Simulation summary

formula	symmetry	case	method	remark	calculated E_gap [eV]	experimental value
ordered Si0.5Ge0.5	No. 6	-	WC	-	0.38	Si0.5Ge0.5 (alloy, amorphous): optical gap = 1.45 eV (film, hydrogenated a-Si,Ge:H, about 50 at.% Ge, glow discharge, Tauc plot)
ordered HfPtSe3.5S0.5	-	nanosheet	DFT-HSE06	-	1.36	-
ordered In0.8Ga0.2As0.8Sb0.2	No. 160	(11-20)-oriented surface, 8.6 Å thick film	DFT-PBE	-	0.89	-
α-PbF2	No. 62	(001)-oriented surface, 3.8 Å thick film	DFT (LDA)	-	4.32	bulk PbF2 (cubic, Fm-3m): band gap = 5.0 eV
ordered In0.5Ga0.5Se	No. 160	nanosheet, layer count 2	HSE06@PBE	-	1.65	-
NbSiAs	No. 129	(100)-oriented surface, 5.3 Å thick film	DFT-PBE	-	0.00	bulk NbSiAs (PbFCl type, P4/nmm): band gap = 0 eV (a metal, no gap)
beta-SrSi2	No. 141	-	PBEsol+D3	-	0.00	SrSi2 (P4132): band gap = 0.04 eV (infrared optical conductivity)
rhombohedral Sb2Se3	-	nanosheet, 1-layer-thick film	PBE+D3(BJ)	-	0.60	bulk Sb2Se3 (Pnma): band gap = 1.2 eV (300 K)
hexagonal WC	No. 187	-	DFT-PBEsol	-	0.00	band gap = 0 eV (a metal, no gap)
PtNiGeSi	No. 99	(110)-oriented surface, 4.8 Å thick film	DFT-PBE	-	0.00	-
InTaO4	-	(001) slab, thickness ≈ 8 Å	HSE06@PBE	-	4.31	-
ferroelectric NaNO2	-	(010)-oriented surface, 10.8 Å thick film	PBEsol+D3(BJ)	-	1.93	bulk NaNO2 (Imm2): optical gap = 3.14 eV (single crystal, 298 K, approximate, optical absorption edge)
PbSnO2	-	nanosheet	WC	-	2.47	-
PtSTe	No. 186	nanosheet, layer count 2	PBE+D3(BJ)	-	0.00	-
ordered Rb0.4K0.6Cl	No. 12	-	PBE0@PBE	-	7.24	-
hexagonal LiO	P63/mmc	-	PBE+D3(BJ)	-	2.19	optical gap = 3.0 eV (powder, 295 K, UV/Vis diffuse reflectance)
SnGeS2Se2	-	sheet	DFT-HSE06	-	1.12	-
TiMoSi4	No. 22	(110)-oriented surface, 8.2 Å thick film	DFT-PBE	-	0.00	-
wurtzite MgTe	P63mc	-	DFT-PBE	-	2.36	band gap = 3.49 eV (β, wurtzite, direct)
RbLiO	No. 194	-	DFT (LDA)	-	2.54	-
Zr2Au	I4/mmm	(100) surface, 6.6 Å film	r2SCAN+rVV10	-	0.00	-
Li2ClF	No. 123	(110)-oriented surface, 4.8 Å thick film	HSE06@PBE	doubtful: the cells may differ in a second way, such as a distortion that only some of them made, so their differences needn't come from the stated change	7.76	-
Li3PSe4	No. 121	(100)-oriented surface, 14.9 Å thick film	DFT-HSE06	-	2.21	-
GeAs	I4mm	(100) surface, 13.1 Å film	WC	-	0.00	bulk GeAs (monoclinic layered, C2/m): band gap = 0.8 eV (single crystal, 77 K, scanning tunnelling spectroscopy)
6H-ZnS	No. 186	(10-10)-oriented surface, 7.8 Å thick film	PBE0@PBE	-	2.75	bulk ZnS (6H, P63mc): band gap = 3.84 eV
MgZnCd4O6	No. 156	-	HSE06@PBE	-	1.41	-
Mo2N	No. 166	(11-20)-oriented surface, 5.8 Å thick film	DFT-r2SCAN	-	0.00	bulk Mo2N (phase not stated): band gap = 0 eV (a metal, no gap)
orthorhombic GeSe	-	nanosheet, 1-layer-thick film	DFT-r2SCAN	-	1.29	GeSe (Pnma): band gap = 1.26 eV (nanostructure, 4 layers, diffuse reflectance)
Sc2GeSiO7	No. 8	-	HSEsol	-	6.46	-
Mg2SnP2	P-4m2	-	DFT-r2SCAN	-	0.00	-
SnSi2	I4/mmm	(100) surface, 5.0 Å film	DFT-PBE	-	0.00	-
LaYGeI2	No. 160	nanosheet, layer count 2	DFT-HSE06	doubtful: the run may have ended in a false, metastable or unconverged electronic or spin state	0.26	-